First-principles data

formula & symmetry & case & expt. & functional & remark & result \\
\hline
Cu3Ag3Sn2 & R3m & - & - & MACE-MPA-0 (machine-learned potential) & - & E$_{f}$ 0.1 eV per atom \\
Pb$_{3}$HfZr$_{2}$Se$_{9}$ & #156 & - & - & r2SCAN & - & lattice constant a 7.407 Å; lattice parameter c 9.431 Å; ρ 6.276 g/cm³; mean nearest-neighbour distance 2.655 Å; shortest Se nearest-neighbour distance 2.583 Å; distance from Se to its farthest first-shell neighbor 2.884 Å \\
rhombohedral bismuth ferrite & - & uniaxial [11$\bar{2}$0] strain of +0.5% & BiFeO3 (R3c): ordered moment 3.9 μB (for Fe, give or take 0.2, including the spin that spreads onto neighbouring oxygen, at 5 K, by inelastic neutron scattering, on a single crystal) & PBE & not the ground state & N(E) within ~0.2 eV of E$_{F}$ 0.604 states/eV per atom; degree of spin polarisation around E$_{F}$ -57.13 %; max. atomic spin moment m$_{s}$ 3.363 μB; E(ε) − E(0) 0.093 meV per atom; σ$_{uniaxial}$ (tensile > 0) 0.584 GPa \\
cubic strontium titanate & #221 & - & highest zone-centre phonon 546.1 cm⁻¹ (cubic perovskite, single crystal, 300 K, FTIR reflectivity) & LDA & without LO-TO splitting & highest-frequency Γ mode without LO–TO splitting 560 cm-1 \\
CoNi$_{2}$Si$_{6}$ & #71 & - & - & LDA & - & N(E) within ~0.2 eV of E$_{F}$ 0.155 states/eV per atom \\
TiWCu$_{4}$ & #216 & - & - & SCAN & - & N(E) within ~0.2 eV of E$_{F}$ 0.796 states/eV per atom; degree of spin polarisation around E$_{F}$ -15.01 %; max. atomic spin moment m$_{s}$ 1.076 μB \\
BiSbSe$_{3}$ & - & 2D slab, uniaxial strain of +2% parallel to the shortest primitive vector & - & PBE & - & ionisation energy 5.7 eV \\
Ni4AuCuSn2 & R-3m & +1.5% biaxial strain in the (0001) plane & - & PBEsol & - & N(E) within ~0.2 eV of E$_{F}$ 0.523 states/eV per atom; E(ε) − E(0) 5.581 meV per atom; mean in-plane stress σ$_{∥}$ (positive = tensile) 4.458 GPa \\
Na$_{3}$AuCl$_{4}$ & #139 & - & - & PBE & - & E$_{f}$ -1.3 eV per atom \\
Pt$_{2}$ZnCoO$_{4}$ & #10 & -1% equibiaxial strain in (100) & - & PBEsol & - & lattice constant a 5.053 Å; unit cell dimension b 2.798 Å; lattice parameter c 6.175 Å; ρ 11.40 g/cm³; mean nearest-neighbour distance 1.910 Å; shortest Co nearest-neighbour distance 1.864 Å \\
BiSbS$_{3}$ & #160 & - & - & SevenNet-l3i5+D3(BJ) (machine-learned potential) & - & bulk modulus B 42 GPa \\
ordered Ga$_{0.5}$Al$_{0.5}$Sb & #12 & -2% equibiaxial strain in (001) & - & PBE & - & mean in-plane stress σ$_{∥}$ (positive = tensile) -2.194 GPa \\
Ag$_{2}$Nb$_{4}$O$_{11}$ & #12 & - & Ag2Nb4O11 (Cc): volume 12.12 Å³/atom (diffraction) & SevenNet-0+D3(BJ) (machine-learned potential) & - & atomic volume 14 Å³ per atom \\
ordered In$_{0.25}$Ga$_{0.75}$P & #156 & - & - & HSE06@PBE & - & theoretical band gap E$_{g}$ 1.6 eV \\
ordered Ge$_{0.25}$Si$_{0.75}$ & #12 & 3 GPa & - & r2SCAN & - & min. optical phonon freq. at Γ (imag. as negative) 96.55 cm-1 \\
HfRu$_{2}$IrO$_{8}$ & #12 & uniaxial [100] strain of +2.4% & - & PBE & - & lattice constant a 9.497 Å; unit cell dimension b 6.258 Å; lattice parameter c 4.587 Å; ρ 8.539 g/cm³; mean nearest-neighbour distance 1.992 Å; shortest Ir nearest-neighbour distance 2.016 Å \\
AgCu$_{7}$O$_{4}$ & #12 & - & - & PBE0 & - & theoretical E$_{g}$ (direct) 2.615 eV \\
MgPbGe$_{2}$N$_{4}$ & #8 & 8 GPa & - & CHGNet 0.3.0+D3(BJ) (machine-learned potential) & - & atomic volume 13 Å³ per atom \\
TiSiO$_{4}$ (titanium orthosilicate) & #65 & - & - & GW (G₀W₀@LDA) & - & theoretical E$_{g}$ (direct) 2.863 eV \\
ordered Ge$_{0.5}$Sn$_{0.5}$O$_{2}$ & #65 & - & - & HSE06 & - & theoretical E$_{g}$ (direct) 2.780 eV \\
InSn & Pm-3m & - & - & revPBE & doubtful & ΔE (vs. Cmme phase) 23.49 meV per atom \\
SnZnTe$_{2}$ & - & 2D slab, biaxially strained in plane by -1.5% & - & LAK & doubtful & electron affinity (EA) 4.6 eV \\
cotunnite (lead chloride) & #62 & +1.5% equibiaxial strain in (010) & unstrained PbCl2 (Pnma): volume 25.91 Å³/atom (diffraction) & PBEsol & - & atomic volume 26 Å³ per atom \\
ordered Ga$_{0.625}$Al$_{0.375}$N & #156 & uniaxial [1$\bar{1}$00] strain of +1% & - & PBEsol & - & directional harmonic mean hole mass ⟨1/m$_{h}$*⟩⁻¹ 0.676 m0; E(ε) − E(0) 0.990 meV per atom; σ$_{uniaxial}$ (tensile > 0) 2.998 GPa \\